Computed values

When Ti7V (P-6m2, No. 187) (+2% isotropic strain within the (0001) plane) is calculated with GFN1-xTB (tight binding), the cell volume per atom is 17.8 Å³ per atom.
When TaMn2 Laves phase is calculated with LAK (remark: doubtful), the largest on-site spin moment is 1.943 Bohr magnetons.
We ran HSE06@PBE on SiO2 (silicon(IV) oxide) (I4/mmm, No. 139) (+0.5% isotropic strain within the (001) plane) and found that its theoretical direct band gap is 7.181 eV. Experimentally, unstrained SiO2 (P42/mnm) has an optical gap of 8.75 eV (single crystal, 290 K, optical absorption threshold).
When ordered WSe1.5Te0.5 (C2/m, No. 12) is calculated with rVV10, the cell volume per atom is 22.8 Å³ per atom.
We ran PET-MAD-S 1.6 (machine-learned potential) on wurtzite magnesium telluride and found that its cell volume per atom is 33.8 Å³ per atom. In the lab, it shows a volume of 32.42 Å³/atom (diffraction).
When RuCoPtSi6 (Cmcm) is calculated with PBE, the density ρ is 6.562 g cm⁻³, the mean nearest-neighbour (NN) spacing is 2.394 Å, the unit cell dimension a is 5.501 Å, the length of lattice vector b is 17.65 Å and the cell parameter along the c axis is 5.459 Å.
We ran PBEsol on ordered Ga0.75Al0.25P (P3m1, No. 156) and found that its lowest Γ-point phonon frequency excluding acoustic modes (imaginary reported as negative) is 60.98 cm-1.
When CoPt2NiGe4 (Pm, No. 6) is calculated with r²SCAN+rVV10, the theoretical VBM–CBM gap is 0.00 eV.
We ran PET-MAD-S 1.6 (machine-learned potential) on CaY (Pm-3m) (-3% uniaxial strain along [110]) (remark: without LO-TO splitting) and found that its highest optical phonon frequency at Γ is 180 cm-1.
When Pb2TiSnO6 (Pmm2) (+0.5% uniaxial strain along [100]) is calculated with r2SCAN, the theoretical direct band gap is 2.700 eV.
We ran GW (G₀W₀@PBE) on cubic HfO2 (Fm-3m) and found that its theoretical VBM–CBM gap is 5.18 eV. In the lab, HfO2 (phase not stated) shows a band gap of 5.8 eV (approximate value).
When Zr2WVO8 (Cmmm, No. 65) is calculated with r2SCAN, the density ρ is 6.265 g cm⁻³, the mean nearest-neighbour (NN) spacing is 1.977 Å, the unit cell dimension a is 6.721 Å, the length of lattice vector b is 6.797 Å, the cell parameter along the c axis is 6.327 Å and the mean Zr-site bond distance (CN = 6) is 2.098 Å.
We ran r2SCAN on ordered HgCl0.5I0.5 (I4mm, No. 107) and found that its E_f is -0.54 eV per atom.
When ordered Mg0.25Zn0.75O (P3m1, No. 156) (-1% isotropic strain within the (0001) plane) is calculated with r2SCAN, the unit cell dimension a is 3.219 Å, the cell parameter along the c axis is 10.47 Å, the density ρ is 5.028 g cm⁻³, the mean nearest-neighbour (NN) spacing is 1.965 Å, the shortest Zn nearest-neighbour distance is 1.969 Å and the longest center-to-vertex distance in the Zn coordination polyhedron is 1.981 Å.
When GaSb2 (Pa-3, No. 205) is calculated with r2SCAN, the cell volume per atom is 26.5 Å³ per atom.
When Ni4AgCuSn2 (P4/mmm, No. 123) is calculated with PET-OMat-S (machine-learned potential), the elastic modulus C44 is 82.96 GPa, the Poisson's ratio (Voigt–Reuss–Hill average) is 0.404, the longitudinal sound speed in the polycrystalline material is 4.344 km s⁻¹, the transverse sound velocity v_t of the polycrystalline aggregate is 1.748 km s⁻¹ and the Debye temperature derived from elastic moduli is 244.4 K.
We ran MACE-MPA-0+D3(BJ) (machine-learned potential) on orthorhombic caesium lead bromide (Pnma, No. 62) and found that its cell volume per atom is 37.8 Å³ per atom. In experiments on it, the volume is 39.66 Å³/atom (293 K, diffraction).
We ran r2SCAN on InGaAl2S5O (P1, No. 1) (+3% isotropic strain within the (001) plane) (remark: doubtful) and found that its directional harmonic mean hole mass ⟨1/m_h*⟩⁻¹ is 1.019 mₑ.
We ran r²SCAN+rVV10 on litharge (plumbous oxide) (+2.25% isotropic strain within the (001) plane) and found that its effective mass of electrons is 0.30 mₑ.
We ran PBE on HfTi2GeO8 (Imm2) (on the lattice of HfSn2GeO8) and found that its mean nearest-neighbour (NN) spacing is 1.996 Å and its mean Ti-site bond distance (CN = 6) is 2.042 Å.
We ran r2SCAN on Cs2FBr (Fm-3m, No. 225) (remark: doubtful) and found that its lowest Γ-point phonon frequency excluding acoustic modes (imaginary reported as negative) is -44.98 cm-1.
We ran PBE on 4H-zinc monosulfide (initialized in the P63mc phase) (remark: doubtful: it includes the strain energy of another functional's geometry) and found that its ΔE relative to R3m is -0.58 meV per atom.
We ran PBE on BiSbO4 (Cmmm) (+1.6% uniaxial strain along [001]) and found that its unit cell dimension a is 7.152 Å, its length of lattice vector b is 7.405 Å, its cell parameter along the c axis is 3.363 Å, its density ρ is 7.361 g cm⁻³, its mean nearest-neighbour (NN) spacing is 2.078 Å and its shortest Sb nearest-neighbour distance is 1.970 Å.
We ran r2SCAN on ordered AlAs0.5Sb0.5 (P3m1, No. 156) (-1% isotropic strain within the (0001) plane) and found that its unit cell dimension a is 4.137 Å, its cell parameter along the c axis is 20.79 Å, its density ρ is 4.053 g cm⁻³, its mean nearest-neighbour (NN) spacing is 2.520 Å, its shortest Sb nearest-neighbour distance is 2.596 Å and its longest center-to-vertex distance in the Sb coordination polyhedron is 2.669 Å.
We ran PBE on MgGeP2 (magnesium germanium diphosphide) (Pna21, No. 33) and found that its directional harmonic mean hole mass ⟨1/m_h*⟩⁻¹ is 0.343 mₑ.
We ran PBEsol on Ba2STe (R-3m) (+1.5% biaxial strain in the (0001) plane) and found that its cell volume per atom is 37.1 Å³ per atom.
When ordered Hf0.25Ti0.75Si (Pm, No. 6) is calculated with PET-MAD-S 1.6 (machine-learned potential), the E_f is -0.80 eV per atom.
We ran r2SCAN on Pb2Cd2SeTe3 (Pmmm, No. 47) (remark: doubtful) and found that its electronic density of states near the Fermi level (within about 0.2 eV) is 0.159 states/eV per atom.
We ran GLLB-SC on Sc2AlN3 (P-3m1, No. 164) (uniaxial strain ∥ [0001]: -1.2%) and found that its effective mass of electrons is 0.38 mₑ.
We ran PBEsol on Fe2Co3Pt3 (P-4m2) and found that its electronic density of states near the Fermi level (within about 0.2 eV) is 0.842 states/eV per atom, its spin polarisation in the vicinity of the Fermi level is -43.01 % and its largest on-site spin moment is 2.955 Bohr magnetons.
When MgO (F-43m) is calculated with r2SCAN, the theoretical VBM–CBM gap is 4.41 eV. Measurements on MgO (Fm-3m) find a band gap of 7.77 eV (reflectance).
When HfMoN2 (P-3m1) is calculated with PET-OMAD-S (machine-learned potential) (remark: without LO-TO splitting), the highest optical phonon frequency at Γ is 536 cm-1.